Task: estimate the optB88-vdW result for Ti5Al11 (P4mm, tetragonal).
Answer: density of electronic states g(E) within roughly 0.4 eV on either side of the Fermi level 0.458 states/eV per atom

Q: What does DFT (PBEsol) give for the (11-20) Mg2HgZn2Se5 surface (R3m, rhombohedral) (film thickness 6.2 Å)?
A: The calculated energy gap is 1.74 eV.

Q: What does TM give for A15 Ta3Au (Pm-3n) (remark: doubtful: the average over energy may be far from the value at the Fermi level itself, and can even change the other way)?
A: The density of electronic states g(E) within roughly 0.4 eV on either side of the Fermi level is 1.119 states/eV per atom.

Q: What does DFT (PBEsol) give for a (100) slab of lithium superoxide (LiO2) (Pbca, orthorhombic) (film thickness 7.7 Å)?
A: The calculated energy gap is 0.00 eV.

Task: estimate the DFT (PBEsol) result for Mo_In in indium monoantimonide (InSb) (P3m1, trigonal) (site fraction 1/18) (remark: doubtful: the moment doesn't fit the electron count, so bands are partly filled on this k-mesh).
Answer: total magnetization of the cell 2.001 μB and maximum atom-resolved spin moment 1.409 μB

Q: What does r2SCAN+rVV10 give for Be_C (site 1 of 2) in graphite (carbon) (P6_3/mmc, hexagonal) (site fraction 1/48) (remark: doubtful: the cell's symmetry or starting geometry may have kept it from a lower structure)?
A: The energy of substitution is 5.36 eV.

Task: estimate the DFT (PBEsol) result for a (001) slab of germanium ditelluride (GeTe2) (C2/c, monoclinic) (film thickness 14.4 Å).
Answer: electron affinity χ 5.00 eV

Task: estimate the MS0 result for Mn_Fe in 3R-copper(I) ferrite (site fraction 1/7).
Answer: density of electronic states g(E) within roughly 0.4 eV on either side of the Fermi level 0.283 states/eV per atom, spin polarisation near the Fermi level -92.94 %, total magnetization of the cell 32 μB and maximum atom-resolved spin moment 4.065 μB

Q: What does DFT (r2SCAN) give for the (010) Sn2Si3C4Ge surface (Imm2, orthorhombic) (film thickness 6.9 Å)?
A: The WF is 4.87 eV.

Q: What does DFT (PBEsol) give for SrZn2Sb2O8 (P-3, trigonal) (remark: doubtful)?
A: The hole effective mass m_h* harmonically averaged over directions is 5.089 m_e.

Task: estimate the DFT-LDA result for a neutral H interstitial in Zr3PdAu2Zn3 (P-62m) (27-atom cell).
Answer: density of electronic states g(E) within roughly 0.4 eV on either side of the Fermi level 0.637 states/eV per atom

Task: estimate the hybrid DFT (HSE06) result for BaPtP2 (P2/m, monoclinic).
Answer: density of electronic states g(E) within roughly 0.4 eV on either side of the Fermi level 0.069 states/eV per atom

Q: What does hybrid DFT (HSE06) give for the (100) orthorhombic ruthenium diboride surface (film thickness 10.0 Å)?
A: The calculated energy gap is 0.00 eV.
Experimentally, bulk RuB2 (orthorhombic layered, puckered boron honeycomb, Pmmn) has a band gap of 0 eV (metallic, no gap).

Q: What does DFT (r2SCAN) give for Mn2Co2SiGe (Pmn2_1, orthorhombic)?
A: The volume is 12.5 Å³/atom.

Task: estimate the WC result for AuAgF6 (P312).
Answer: calculated widest DOS gap near the Fermi level E_F 1.248 eV and calculated energy gap between occupied and unoccupied states 1.248 eV

Task: estimate the DFT (PBEsol) result for a slab cut parallel to the (0001) plane of Pt2AuSn4 (slab thickness of about 9 Å, indexed in the ordered cell, Sn atoms nearest the surface replaced with Al) (remark: doubtful).
Answer: density of electronic states g(E) within roughly 0.2 eV on either side of the Fermi level 0.547 states/eV per atom

Task: estimate the DFT (r2SCAN) result for V_S× (site 2 of 4) in pseudo-hollandite TlCr5S8 (28-atom supercell) (remark: not the ground state).
Answer: mean outward relaxation of the nearest neighbours around the defect 0.117 Å and largest host-atom relaxation distance 0.488 Å

Q: What does hybrid DFT (HSE06) give for Al_Zn in ZrAgZn2 (P4/mmm, tetragonal) (site fraction 1/16)?
A: The energy of substitution is -0.42 eV.

Q: What does optPBE-vdW give for the (10-10) Sc2Rh4ZnSn surface (R-3m, rhombohedral) (film thickness 3.8 Å) (remark: doubtful: it includes the strain energy of another functional's geometry)?
A: The surface energy per unit area is 1.76 J/m^2.

Task: estimate the DFT (PBEsol) result for V_Zn× in Ca2LaZn2Ga2 (R-3m, rhombohedral) (vs. pure elements, 28 atoms/cell).
Answer: E_form 1.36 eV

Q: What does DFT (r2SCAN) give for a slab cut parallel to the (110) plane of Ta8Rh (ca. 14 Å thick)?
A: The calculated energy gap is 0.00 eV.

Q: What does hybrid DFT (HSE06) give for BaBi2S6 (C2/m, monoclinic)?
A: The a is 6.693 Å, the cell parameter along the c axis is 6.941 Å, the D_calc is 4.610 g/cm^3, the avg. NN distance r_NN is 2.666 Å and the mean separation ⟨d⟩ between barium and its 6 closest neighbors is 3.198 Å.

Task: estimate the DFT (r2SCAN) result for Nb2Au12ZnNi (I4/mmm, tetragonal).
Answer: D_calc 16.31 g/cm^3, avg. NN distance r_NN 2.848 Å, a 5.710 Å, cell parameter along the c axis 16.70 Å, mean separation ⟨d⟩ between nickel and its 12 closest neighbors 2.867 Å and mean separation ⟨d⟩ between zinc and its 12 closest neighbors 2.877 Å

Q: What does hybrid DFT (HSE06) give for In_Pt× in BaPt4In (F-43m, cubic) (24-atom supercell)?
A: The density of electronic states g(E) within roughly 0.4 eV on either side of the Fermi level is 0.255 states/eV per atom.